Experiment gives YF3 (Pnma) an electronic permittivity of 2.289 (along a, 295 K, polarized infrared reflectance) and a refractive index of 1.46 (at 2500 nm). PBEsol gives YF3 (space group Pm-3m) (started as R32) a lowest optical phonon frequency at Γ (imaginary shown as negative) of 92.95 cm^-1, an average ε∞ of 1.984, an orientationally averaged refractive index in the long-wavelength limit of 1.409 and a birefringence Δn (ne − no) of 0.000.

r²SCAN+rVV10 predicts that CSi3O8 (space group P3m1) has a heat of formation of -2.35 eV/atom.

PET-MAD-S 1.6 (machine-learned potential) predicts that PbSi5C6 (space group P3m1) (+1.6% biaxial strain parallel to (10-10)) has a mean atomic volume of 11.9 Å³/atom.

PBE predicts that SiCO4 (space group C2) has a heat of formation of -1.90 eV/atom.